crystal  symmetry  case  method  remark  result  experiment
tetragonal bismuth(III) oxybromide  P4/nmm  atomically thin sheet, N = 3 layers  rev-vdW-DF2  -  electron affinity 5.14 eV  -
MoIr3  P63/mmc  Ca substituting for Ir, 1 in 18  r2SCAN+SOC  -  density of states within about 0.4 eV of the Fermi level 0.667 states/eV per atom  -
kesterite Cu2ZnSnSe4  I-4  Sc substituting for Cu (site 1 of 2), 1 in 10  PET-MAD-S 1.6 (machine-learned potential)  -  substitution energy -1.98 eV  -
Al2In3P4As  Imm2  (010)-oriented surface, 4.1 Å thick layer  DFT-HSE06  -  electron affinity 3.41 eV  -
Ir4SbAs3Te4  P1  -  MACE-MPA-0 (machine-learned potential)  -  volume 21.0 Å³/atom  -
ZnBaP  C2/m  (010)-oriented surface, 12.5 Å thick layer  HSEsol+SOC  -  calculated smallest direct gap 0.451 eV  -
Al3Cu2PdZr2Sc  Amm2  indium on the palladium site (InPd), 1 of 4 replaced  DFT-PBEsol  -  density of states within about 0.4 eV of the Fermi level 0.599 states/eV per atom  -
PtIr5Sc6  Cmmm  (010)-oriented surface, 19.9 Å thick layer  PET-OMAD-S (machine-learned potential)  -  surface energy 1.88 J/m2  -
Hg2Cd3SeTe4  Imm2  (100)-oriented surface, 4.6 Å thick layer  DFT-HSE06  -  electron affinity 3.50 eV  -
CdSb6S8I4  P-1  neutral cadmium antisite on the iodine site (CdI) (3-fold site), 38-atom supercell  DFT-PBEsol  -  calculated widest gap near the Fermi level 0.688 eV; calculated gap between filled and empty levels 0.000 eV  -
YAlO3  Pnma  -  MACE-MPA-0+D3(BJ) (machine-learned potential)  -  volume 10.3 Å³/atom  YAlO3 (P63/mmc): volume = 12.34 Å³/atom (diffraction)
NiIrScY  F-43m  neutral iridium antisite on the yttrium site (IrY), 32-atom supercell, elemental reference states  DFT-HSE06  doubtful: it includes the strain energy of another functional's geometry  formation energy 1.96 eV  -